With PBE+D3(BJ), we obtain for a Cl_Se center in ordered ReS1.5Se0.5 (space group Pm, monoclinic) (1 in every 4 substituted) a unit cell dimension a of 5.870 angstrom, a cell length b of 3.015 angstrom, a lattice parameter c of 6.461 angstrom, an average distance from the impurity site to the 3 nearest atoms of 2.782 angstrom and a ΔV/V (per-atom volumes) of 1.007 %.
Calculations on pyrite-type RuO2 with PBEsol yield a unit cell dimension a of 4.817 angstrom, a density of 7.909 g/cm^3, an average nearest-neighbor distance of 1.972 angstrom and a shortest interatomic distance of 1.972 angstrom. Experiment gives it a = 4.859 Å (time-of-flight neutron powder diffraction). Experiment gives RuO2 (tetragonal, P42/mnm) a density of 6970 kg/m³ (298 K).
With rev-vdW-DF2, we obtain for a Fe_Mo center (next to 6 Se) in MoSeTe (space group P-6m2, hexagonal) (1 in every 8 substituted) a unit cell dimension a of 3.431 angstrom, a lattice parameter c of 13.36 angstrom, an average distance from the impurity site to the 6 nearest atoms of 2.482 angstrom and a ΔV/V (per-atom volumes) of -0.479 %.
Calculations on TiTa2NbC4 (space group R3m) with PBE yield a unit cell dimension a of 3.146 angstrom, a lattice parameter c of 30.76 angstrom, a density of 10.41 g/cm^3, an average nearest-neighbor distance of 2.214 angstrom and a shortest interatomic distance of 2.192 angstrom.
Calculations on a Cr_Al center in β-CoAl (1 in every 16 substituted) with PBEsol yield a unit cell dimension a of 2.823 angstrom, an average distance from the impurity site to the 8 nearest atoms of 2.437 angstrom and a ΔV/V (per-atom volumes) of 0.041 %.
Calculations on a Te_I center in KI (space group Immm, orthorhombic) ((110)-oriented, in-plane biaxial strain of -2.25%, 1 of 16 sites doped) with PBEsol yield a unit cell dimension a of 4.849 angstrom, a cell length b of 5.055 angstrom, a lattice parameter c of 6.857 angstrom, an average distance from the impurity site to the 6 nearest atoms of 3.502 angstrom and a ΔV/V (per-atom volumes) of 0.592 %.
With r2SCAN, we obtain for N substituting for O in calcite-type InBO3 (space group R-3c) (1 in 24) a unit cell dimension a of 4.853 angstrom, a lattice parameter c of 15.54 angstrom, a mean nearest-neighbor distance dNN of the dopant site of 1.452 angstrom and a ΔV/V (per-atom volumes) of 0.587 %.
Calculations on In3PAs2 (space group P3m1, trigonal) with PBEsol yield a unit cell dimension a of 4.248 angstrom, a lattice parameter c of 10.41 angstrom, a density of 5.360 g/cm^3, an average nearest-neighbor distance of 2.586 angstrom and a shortest interatomic distance of 2.546 angstrom.